DFT results

rigid-ion Morse (force field) predicts that O₂Sn (space group Pbca) has a volume of 12.4 Å³/atom. Experiment gives O2Sn (P42/mnm) a volume of 11.92 Å³/atom (diffraction).

GGA-PBEsol gives As₂MoNb (space group P3m1) a volume of 16.4 Å³/atom.